{"formula": "farringtonite Mg3(PO4)2", "sg": "P21/c", "xc": "hybrid DFT (HSE06)", "average volume per atom [Å³ per atom]": 12, "lab value": "volume = 12.24 Å³/atom (296 K, diffraction)"}
{"formula": "garnet-type Sc₂Sr₃Ge₃O₁₂", "xc": "DFT (r2SCAN)", "average volume per atom [Å³ per atom]": 13}
{"formula": "WNi8", "sg": "I4/mmm", "xc": "r2SCAN+rVV10", "average volume per atom [Å³ per atom]": 11}
{"formula": "CaO2", "sg": "I4/mmm", "xc": "DFT (r2SCAN)", "average volume per atom [Å³ per atom]": 12}
{"formula": "trigonal AuNiGe₂", "sg": "P-3m1, No. 164", "xc": "DFT (r2SCAN)", "average volume per atom [Å³ per atom]": 16}
{"formula": "Th2Zn17-type Fe₁₇Y₂", "xc": "DFT (r2SCAN)", "average volume per atom [Å³ per atom]": 14}
{"formula": "orthorhombic NaTaO3", "sg": "Pnma", "xc": "PBE0", "average volume per atom [Å³ per atom]": 12, "lab value": "volume = 11.74 Å³/atom (diffraction)"}
{"formula": "orthorhombic Pd₃BaSb", "sg": "Imma, No. 74", "xc": "DFT (r2SCAN)", "average volume per atom [Å³ per atom]": 24}
{"formula": "orthorhombic SnCu₂Tl₂Te₄", "sg": "Fmm2, No. 42", "xc": "hybrid DFT (HSE06)", "average volume per atom [Å³ per atom]": 29}
{"formula": "tetragonal SnSc₃O", "sg": "P4/mbm, No. 127", "xc": "DFT (r2SCAN)", "average volume per atom [Å³ per atom]": 18}
{"formula": "Sc2CuAl2", "sg": "C2/m", "xc": "DFT (r2SCAN)", "average volume per atom [Å³ per atom]": 19}
{"formula": "Li6MgPd12", "sg": "R-3", "xc": "r2SCAN+rVV10", "average volume per atom [Å³ per atom]": 14}
{"formula": "Mg3SeS2", "sg": "C2/c", "xc": "r2SCANh", "average volume per atom [Å³ per atom]": 18}
{"formula": "NaLa5Mg4W4O24", "sg": "Cm", "xc": "r2SCAN+rVV10", "average volume per atom [Å³ per atom]": 13}
{"formula": "LaCdSbO", "sg": "P4/nmm", "xc": "hybrid DFT (HSE06)", "average volume per atom [Å³ per atom]": 23}
{"formula": "Ga7AlP8", "sg": "F-43m", "xc": "DFT (r2SCAN)", "average volume per atom [Å³ per atom]": 20}